First-principles data

Formula & Symmetry & Case & Theory & Remark & Result & measured \\
\hline
Ga$_{4}$Sb$_{3}$Bi & No. 8 & - & PBEsol & - & cell length a 14.32 Å; cell parameter along the b axis 8.691 Å; c-axis lattice parameter 10.39 Å; crystallographic density D$_{x}$ 6.049 g/cm^3; average distance from each atom to its closest neighbor 2.655 Å; lattice angle β of the conventional cell 133.5 degrees & - \\
NiAs-type PtSb & - & - & r2SCAN & doubtful: it includes the strain energy of another functional's geometry & heat of formation -0.44 eV/atom & formation enthalpy = -105 kJ/mol (298.15 K, direct synthesis calorimetry) \\
ZrWSi$_{4}$ & No. 22 & - & PET-MAD-S 1.6 (machine-learned potential) & - & lowest ω$_{opt}$(Γ) (< 0 if imaginary) 148.7 cm-1 & - \\
β-CsCl & - & - & LDA & without LO-TO splitting & top zone-centre optical mode 114 cm-1 & CsCl (Pm-3m): highest zone-centre phonon = 101 cm⁻¹ (film, far-infrared transmission) \\
AlB$_{4}$N$_{3}$As$_{2}$ & No. 8 & external pressure of 3 GPa & LDA & doubtful: the gap is so narrow that the bands may be crossed or inverted & calculated E$_{g}$^dir 0.976 eV & - \\
TiYAl$_{2}$O$_{6}$ & No. 44 & - & PBE & - & G$_{Hill}$ 72.68 GPa; Young's modulus (Voigt–Reuss–Hill average) 192.5 GPa; maximum local spin moment 0.685 μB; polycrystalline Poisson's ratio ν (Hill average) 0.325; polycrystalline P-wave velocity 7.672 km/s; v$_{t}$ (polycrystal) 3.910 km/s & - \\
Ti$_{6}$InAlC$_{2}$ & No. 123 & +6.75% [001]/[100] shear strain & PBE & - & calculated band-gap energy 0.00 eV & - \\
CaTiB$_{4}$C$_{4}$ & No. 83 & - & PBE & - & density of states N(E) averaged over approximately E$_{F}$ ± 0.2 eV 0.134 states/eV per atom & - \\
Lu$_{4}$AsPSe$_{3}$ & No. 187 & - & PET-MAD-S 1.6 (machine-learned potential) & - & elastic constant C$_{44}$ 11.48 GPa; polycrystalline Poisson's ratio ν (Hill average) 0.365; polycrystalline P-wave velocity 3.557 km/s; v$_{t}$ (polycrystal) 1.639 km/s; Debye temperature Θ$_{D}$ from the average sound velocity 186.3 K & - \\
Hf$_{3}$S$_{4}$Se$_{2}$ & No. 164 & ordered P$\bar{3}$m1 structure with 33% unlike-atom pairs & PET-MAD-S 1.6+D3(BJ) (machine-learned potential) & - & heat of formation -1.78 eV/atom & - \\
LaTaCoAu & No. 38 & - & MACE-MPA-0 (machine-learned potential) & - & G$_{Hill}$ 22.05 GPa; Young's modulus (Voigt–Reuss–Hill average) 60.93 GPa; polycrystalline Poisson's ratio ν (Hill average) 0.382; polycrystalline P-wave velocity 3.172 km/s; v$_{t}$ (polycrystal) 1.388 km/s; Debye temperature Θ$_{D}$ from the average sound velocity 169.4 K & - \\
YSc2InN4 & I-4m2 & +0.75% biaxial strain in the (001) plane & PBEsol & - & cell length a 4.663 Å; c-axis lattice parameter 9.196 Å; crystallographic density D$_{x}$ 5.808 g/cm^3; average distance from each atom to its closest neighbor 2.239 Å; min. N–1NN distance 2.195 Å; longest center-to-vertex distance in the N coordination polyhedron 2.403 Å & - \\
KCrSnO$_{4}$ & No. 9 & - & r2SCAN & - & maximum local spin moment 2.750 μB & - \\
Al$_{4}$PAs$_{3}$ & No. 160 & -3% biaxial strain parallel to (0001) & PBEsol & - & calculated E$_{g}$^dir 1.947 eV & - \\
Mo2SSe3 & P3m1 & - & PBE+D3(BJ) & - & cell length a 3.242 Å; c-axis lattice parameter 12.54 Å; crystallographic density D$_{x}$ 6.703 g/cm^3; average distance from each atom to its closest neighbor 2.485 Å & - \\
FeMoSi$_{2}$ & No. 4 & +1.5% [010]/[100] shear strain & PBEsol & - & density of states N(E) averaged over approximately E$_{F}$ ± 0.2 eV 0.781 states/eV per atom; degree of spin polarisation around E$_{F}$ 3.16 %; maximum local spin moment 0.334 μB; E$_{strained}$ − E$_{unstrained}$ 0.995 meV/atom; shearing stress (τ) 1.674 GPa & - \\